## Cd2Cs2Cu2SSe3 in Cm, [100] axis strained uniaxially by +0.75%
hybrid DFT (HSE06) results
volume: 30.3 Å³/atom

## alpha-AgGaO2 in R-3m
SCAN0 results
volume: 11.8 Å³/atom
lab value: AgGaO2 (Pna21): volume = 13.59 Å³/atom (293 K, diffraction)

## NiSi3Sr2 in P-62m
PET-OMat-S (machine-learned potential) results
volume: 22.2 Å³/atom

## Ba2CuAgSb2 in P-6m2, -1% uniaxial strain along [11-20]
DFT (PBEsol) results
volume: 29.3 Å³/atom

## C4Ta5Zr in P3m1
PET-OMAD-S (machine-learned potential) results
volume: 13.4 Å³/atom

## CN3Ti4 in Cmmm
PET-OMAD-S (machine-learned potential) results
volume: 9.4 Å³/atom

## Fe4Ni in I4/m
DFT (PBEsol) results
volume: 11.1 Å³/atom

## Ge5Si2Sn7 in Cm
PET-MAD-S 1.6 (machine-learned potential) results
volume: 28.3 Å³/atom